tetragonal GeN4Sc2Zn [I-4], (110) in-plane biaxial strain of +2.4% | DFT-PBEsol | computed E_gap: 2.60 eV
tetragonal HfSiZr [P4/nmm], lattice parameters set to HfTiSi values | DFT (LDA) | computed E_gap: 0.00 eV
ZrCu4Ga [F-43m] | DFT-PBEsol | computed E_gap: 0.00 eV
monoclinic Br2SSr2 [C2/m] | HSE06+D3 | computed E_gap: 4.69 eV
B20 GeRu, uniaxial strain ∥ [110]: +0.5% | DFT-r2SCAN | computed E_gap: 0.17 eV [measured: unstrained GeRu (B20 cubic, P213): band gap = 0.15 eV (ceramic, electrical resistivity)]
triclinic Br3INV [P-1] | HSE06+D3(BJ) | computed E_gap: 2.10 eV
tetragonal CuMoNi [I4mm] | HISS | computed E_gap: 0.00 eV
Rb3LaF6 [C2/m] | optB88-vdW | computed E_gap: 5.86 eV